DFT results

| Compound | Symmetry | System | measured | Theory | Remark | Result |
|---|---|---|---|---|---|---|
| ordered Hf$_{0.5}$Ti$_{0.5}$N(11$\bar{2}$0) slab | P$\bar{6}$m2, No. 187 | 9.2-Å-thick slab | - | DFT-PBE | - | work function 3.8 eV |
| ordered Ge$_{0.5}$Si$_{0.5}$O$_2$(110) slab | I4$_1$md, No. 109 | 8.6-Å-thick slab | - | DFT (LDA) | doubtful: it includes the strain energy of another functional's geometry | surface energy 1.5 J/m² |
| MoZrTeO$_8$ | P3m1, No. 156 | - | - | DFT (LDA) | doubtful | hole mass (harmonic mean over directions) 5.270 m_e |
| VMoO2 | P-3m1 | (10-10) surface, 4.7 Å film | - | DFT-PBE | doubtful: the cells may differ in a second way, such as a distortion that only some of them made, so their differences needn't come from the stated change | surface energy -0.3 J/m² |
| BiPO$_4$ | Cmcm, No. 63 | - | BiPO4 (P21/c): band gap 4.49 eV (powder, diffuse reflectance) | HSE06@PBE | - | calculated band gap 5.1 eV |
| Co$_2$CaP$_2$ | I4/mmm, No. 139 | - | - | DFT-PBE | - | magnetic moment 0.2 μB per atom |
| AuKO$_2$ | P2$_1$/c, No. 14 | - | - | DFT-PBE | - | electron effective mass 0.96 electron masses |
| TiSi | - | thin (010)-oriented layer, ~8 Å thick, outermost Ti replaced by Ta | - | DFT-PBEsol | - | density of states within about 0.2 eV of the Fermi level 0.671 states/eV per atom |
| ZnSrBaAs$_2$ | P3m1, No. 156 | - | - | DFT (LDA) | doubtful | density of states within about 0.2 eV of the Fermi level 0.127 states/eV per atom |
| Mo4Se7S | R3m | sheet, 2 layers | - | r²SCAN+D3(BJ) | - | calculated band gap 1.2 eV |
| PdNi(11$\bar{2}$0) slab | R$\bar{3}$m, No. 166 | 3.9-Å-thick slab | - | DFT (LDA) | - | surface energy 2.4 J/m² |
| ZnCd$_2$Te$_3$(100) slab | I$\bar{4}$m2, No. 119 | 4.6-Å-thick slab | - | DFT-PBE | - | surface energy 0.2 J/m² |
| MoSSe | Cm, No. 8 | - | - | r²SCAN+rVV10 | - | formation energy -0.9 eV per atom |
| CoAs | Pnma | (010) surface, 3.5 Å film | - | r²SCAN+rVV10 | - | density of states within about 0.4 eV of the Fermi level 0.650 states/eV per atom; spin polarisation near the Fermi level -15.18 %; largest spin moment on one atom 0.285 μB |
| 21R-SiC | R3m | B substituting for C (site 5 of 7), 4.76% B | undoped SiC (21-layer polytype, R3m): band gap 2.85 eV (the lowest indirect exciton gap, at an unstated temperature) | DFT-PBE | - | calculated widest gap near the Fermi level 1.336 eV; calculated gap between filled and empty levels 0.000 eV |
| Cu | Fm-3m | Pd substituting for Cu, 1 in 27 | - | DFT-PBEsol | doubtful: it includes the strain energy of another functional's geometry | substitution energy -0.4 eV |
| LaYO3 | P-3m1 | Ba substituting for Y, 16.7% Ba | - | HSEsol | - | calculated widest gap near the Fermi level 5.218 eV; calculated gap between filled and empty levels 0.000 eV; net spin moment of the cell 1 μB; largest spin moment on one atom 0.155 μB |
| W2S3Se | R3m | neutral W vacancy (next to 3 S and 3 Se), 24-atom cell, from the pure elements | - | r²SCAN+D3(BJ) | - | formation energy 5.6 eV |
| GeSi$_2$N$_4$ | I$\bar{4}$2d, No. 122 | neutral antisite Si on the Ge sublattice, 28-atom simulation cell | - | DFT-PBE | - | mean outward shift of the defect site's first shell of neighbours -0.095 Å; largest shift of a host atom 0.096 Å |
| ScB$_2$N$_3$(100) slab | C2/m, No. 12 | 10.6-Å-thick slab | - | SevenNet-0 (machine-learned potential) | - | surface energy 0.5 J/m² |
| Th8CdCu3 | P422 | - | - | DFT (r2SCAN) | - | density of states within about 0.4 eV of the Fermi level 1.109 states/eV per atom; energy of mixing from Th2Cu and Th2Cd in the I4/mcm structure 20.47 meV/atom |
| In$_3$Ag$_2$Au$_3$Pd$_4$ | Imm2, No. 44 | - | - | MACE-MPA-0 (machine-learned potential) | - | shear modulus (Hill average) 29.37 GPa; Young's modulus (Hill average) 80.85 GPa; Poisson's ratio (Hill average) 0.376; longitudinal speed of sound in a polycrystal 3.466 km/s; transverse speed of sound in a polycrystal 1.544 km/s; elastic Debye temperature 199.0 K |
| GaP | - | - | band gap 2.3 eV (p-type) | SCAN | - | calculated band gap 1.9 eV |
| ordered Hf$_{0.5}$Ti$_{0.5}$O$_2$ | Pnc2, No. 30 | - | Hf0.5Ti0.5O2 (orthorhombic, Pbcn): optical gap 3.42 eV (nanostructure, nanocrystalline sputtered film, allowed indirect transition, optical transmission) | DFT-PBE | - | calculated band gap 3.1 eV |